Simulation summary

| Compound | Space group | Case | Method | Remark | Calculated bandgap energy [eV] | experiment |
|---|---|---|---|---|---|---|
| Zn2SnS4 | I-4 | - | WC | - | 1.39 | - |
| Ga2SeTe2 | Imm2 | at 8 GPa | HSE06 | - | 1.26 | Ga2SeTe2 (defect zincblende with ordered vacancy planes, F-43m) at ambient pressure: band gap 1.22 eV (optical transmission and reflectance) |
| 4H-tin disulfide | #186 | - | B3LYP | - | 2.68 | band gap 2.22 eV (4-layer polytype, optical absorption) |
| monoclinic iodyl fluoride (IO2F) | #9 | under biaxial strain of +3% in the (010) plane, other dimensions fixed | HSE06+D3(BJ) | doubtful: it relaxed to a cell whose proportions differ from the given one's by over 8% | 4.39 | - |
| CaGaAlSe2S2 | P21 | - | r2SCAN+rVV10 | - | 1.64 | - |
| cubic PtIn4 | #221 | fixed CoIn4 cell | LDA | - | 0.00 | - |
| orthorhombic cesium lead bromide | - | - | HSE06 | - | 3.72 | - |
| zinc-blende cadmium sulfide | - | ε_[001] = -1%, uniaxial | HSE06 | - | 1.87 | unstrained CdS (cubic, F-43m): band gap 2.48 eV |
| hexagonal NbZrCGe | #187 | - | HSE12s | - | 0.00 | - |
| monoclinic SnSiC | #8 | fixed GeSiC cell | HISS+SOC | - | 0.00 | - |
| monoclinic PZT 50/50 (Pb2ZrTiO6) | #8 | - | HSE06 | - | 3.93 | - |
| monoclinic Li2Al2SeS3 | #5 | - | HSE06 | - | 4.38 | - |
| HfZr2SiO8 | I-42m | at 10 GPa | HSE06 | - | 5.85 | - |
| SnPbGe2 | P3m1 | - | HSE06 | - | 0.00 | - |
| rhombohedral SnSc2Te4 | #166 | - | LDA | - | 0.30 | - |
| orthorhombic BiCuO4 | #65 | under biaxial strain of +1% in the (001) plane, other dimensions fixed | HISS | doubtful: it relaxed to a cell whose proportions differ from the given one's by over 8% | 0.00 | - |
| monoclinic PtNiS4 | #10 | - | M06-SX | - | 0.00 | - |
| tetragonal LaTi2InC | #123 | fixed LaTi2AlC cell | PBEsol | - | 0.00 | - |
| rhombohedral Li2MgZnN2 | #160 | +3% [11-20]/[1-100] shear strain | r²SCAN | - | 1.83 | - |
| monoclinic InGaAlN3 | #8 | +1.6% equibiaxial strain in (010) | LDA | - | 1.05 | - |
| tetragonal RhNi3 | #139 | - | PBEsol+SOC | - | 0.00 | - |
| double perovskite Sr2AlTaO6 | Fm-3m | at 5 GPa | HSE06 | - | 5.25 | - |
| tetragonal K2TlVSe4 | #121 | ε_[001] = -2%, uniaxial | DD-PBE0 | - | 2.46 | - |
| ScV3O4Br4 | Fmm2 | - | r2SCAN+D3(BJ)-ATM | - | 0.31 | - |